Calculated properties

Crystal; Symmetry; Method; Result; lab value
IrBaO4; Pm; r2SCAN meta-GGA; "density 7.44 g/cc; E_hull (compound itself excluded from the hull) 127 meV per atom; energy of cohesion 4.95 eV atom⁻¹"; -
ε-Bi2O3; -; r²SCAN+rVV10; V/N 17 Å³/atom; volume = 17.62 Å³/atom (293 K, diffraction)